Simulation summary

A15 Nb3Au / WC / average volume per atom: 17 A^3/atom; vs experiment: volume 17.66 Å³/atom (diffraction)
TaNb5AsBi5 (space group Imm2) / GGA-PBEsol / E_f: 0.1 eV atom⁻¹
GaAl6Sb7 (space group R3m) / GGA-PBEsol / K0: 54 GPa
Rb4HCl2Br (space group P2/m), +1% uniaxial strain along [100] / GGA-PBEsol / lowest optical-branch frequency at the BZ center (negative for an imaginary mode): 36.02 cm^-1